spinel cadmium ferrite in Fd-3m, #227, structure optimized with r2SCAN+U / G₀W₀@r²SCAN+U with spin-orbit coupling / calculated band gap: 3.61 eV; vs experiment: band gap 2.3 eV (n-type electrode)
chromium(II) orthosilicate (Cr₂SiO₄) in Fddd, #70 / r²SCAN+rVV10 / crystal cohesive energy: 5.77 eV/atom
uranium trisilicide (USi₃) in Pm-3m, #221 / B3LYP / lattice parameter along the a axis: 4.116 Å; vs experiment: a = 4.036 Å (diffraction)
Th3P4-type La₃Te₄ / rev-vdW-DF2 / longitudinal acoustic velocity (vL): 3.63 km s⁻¹ / speed of sound (shear): 1.96 km s⁻¹ / characteristic Debye temperature Θ: 205 K; vs experiment: Debye temperature 205 K (calorimetric, low-temperature heat capacity)
szomolnokite (FeSO₄·H₂O) in C2/c, #15 / PBE+D3 (remark: D3 may have made this false) / volume: 10.2 Å³ per atom; vs experiment: volume 10.12 Å³/atom (193 K, diffraction)
Ga₃CuK₂Se₆ in C2/c, #15, r2SCAN+rVV10 optimized structure / DD-RSH-CAM with spin-orbit coupling / calculated band gap: 3.14 eV
neodymium(III) telluride (Nd₂Te₃) in Pnma, #62 / r²SCAN0 / ΔEf: -1.93 eV/atom; vs experiment: Nd2Te3 (phase not stated): formation enthalpy -190 kcal/mol (298 K)
InHg₇S₆Cl₅ in P-1, #2 / revPBE (remark: it relaxed far from the starting structure) / calculated Eg^dir: 1.50 eV